At the PBE+D3(BJ) level, a sheet of TiSSe (P63mc) (5-layer) shows an average nearest-neighbor distance ⟨dNN⟩ of 2.453 Å, a thickness between the outermost atoms of 26.65 Å and a mean spacing of neighbouring layers of 5.913 Å.
According to PET-OMat-S (machine-learned potential), the Hf4PtCd (100) surface (C2/m) (16.9 Å slab) has an E_surf of 2.1 J m-2.
According to rev-vdW-DF2, a sheet of graphite (C) (P63/mmc) (2 layers) has a lowest q = 0 optical phonon frequency ν_opt (minus sign if imaginary) of 32.01 cm⁻¹.
According to PBE+D3, a sheet of GaSe (P-6m2) (4 layers) has an ionisation energy of 5.2 eV. Measurements on GaSe (P-6m2) find an ionisation energy of 5.4 eV (ultraviolet photoemission in ultrahigh vacuum).
At the PBE+D3(BJ) level, Bi substituting for Se (next to 3 W) in WMoSe2S2 (P3m1) (1 in 8) (remark: doubtful: the moment doesn't fit the electron count, so bands are partly filled on this k-mesh) shows a net spin magnetisation per cell of 0.626 μB and a maximum spin magnetic moment on a single atom of 0.087 μB.
At the DFT (PBE) level, CuBiOTe (P4/nmm) shows a density of electronic states g(E) within roughly 0.4 eV on either side of the Fermi level of 0.140 states/eV per atom.
According to DFT (PBE), MgSiN2 (R3m) has an a-axis length of 3.098 Å, a length of lattice vector c of 15.99 Å, a density of 3.013 g/cm3, an average nearest-neighbor distance ⟨dNN⟩ of 1.794 Å and a Si–neighbour distance averaged over the 4 closest atoms of 1.848 Å. As measured, MgSiN2 (Pna21) has a density of 3140 kg/m³ (ceramic, 300 K).
At the DFT (PBE) level, CoNiPtSi6 (Imm2) (remark: doubtful: it includes the strain energy of another functional's geometry) shows a formation energy from the elements of -0.4 eV atom⁻¹.
According to r2SCAN meta-GGA, InAl3Ga2N6 (P1) has a mean atomic volume of 12 A^3/atom.
According to PET-OMAD-S (machine-learned potential), a neutral tantalum vacancy (V_Ta) in HfTaN2 (P-6m2) (pure-element reservoirs, 36-atom supercell) has an E_form of 2.3 eV.
According to DFT-LDA, the Mn3Ir (0001) surface (P63/mmc) (8.0 Å slab) (remark: doubtful) has a density of electronic states g(E) within roughly 0.2 eV on either side of the Fermi level of 1.167 states/eV per atom.
According to DFT (PBEsol), the CoAlO3 (0001) surface (R-3) (17.1 Å slab) has an ionisation energy of 5.9 eV.
At the DFT (PBEsol) level, the LaMn2Ge2 (101) surface (I4/mmm) (3.8 Å slab) (remark: doubtful: it includes the strain energy of another functional's geometry) shows an E_surf of 1.7 J m-2.
According to DFT-LDA, CoRuSi4 (P4/mmm) has a mean atomic volume of 13 A^3/atom.
According to PET-OMat-S (machine-learned potential), VCo3 (I4/mmm) has a mean atomic volume of 11 A^3/atom. In experiments on VCo3 (P6/mmm), the volume is 11.21 Å³/atom (diffraction).
At the HSE06@PBE level, the (001) surface of open-framework elemental silicon (Si24) (H-capped slab of thickness 19.1 Å) shows a calculated energy band gap of 1.1 eV. When bulk Si (orthorhombic o-Si24 (CAS zeolite type), Cmcm) is measured, the band gap is 1.3 eV (quasidirect, approximate).
According to optB88-vdW, a sheet of ordered BiSbS1.5Te1.5 (C2/m) (2-layer) has an orientationally averaged effective hole mass (harmonic average) of 0.602 m_0.
At the PW91 level, a neutral carbon vacancy (V_C) in Mg3CTe (Pm-3m) (simulation box of 40 atoms) shows a calculated largest spacing between adjacent energy levels near the Fermi level of 0.884 eV and a calculated energy separation between the highest filled and lowest empty states of 0.000 eV.
At the PW91 level, the ZrTi2N3 (10-10) surface (P-3m1) (8.0 Å slab) shows a vacuum work function of 3.6 eV.
According to AM05, ordered CsI0.75Br0.25 (Im-3m) has a mean atomic volume of 46 A^3/atom.
According to DFT-LDA, a sheet of TaWS4 (Cm) (thickness 1 layer) has a vacuum work function of 6.1 eV.
At the DFT-LDA level, a sheet of ordered Hf0.5Zr0.5SSe (P2/m) (thickness 1 layer) shows an electron band mass of 0.35 m_0.
According to r²SCAN+SOC, sulfur on the nitrogen site (S_N) (next to 2 Hf and 4 Ti) in ordered Hf1.5Ti0.5CN (P4mm) (substitution level 1/8) (remark: doubtful: it includes the strain energy of another functional's geometry) has an energy of substitution of 1.2 eV.
At the DFT (PBEsol) level, a neutral native phosphorus interstitial (P_i) in ordered In0.8Ga0.2P0.6As0.4 (Cm) (simulation box of 30 atoms) shows a displacement d_max of the most displaced host atom of 0.927 Å.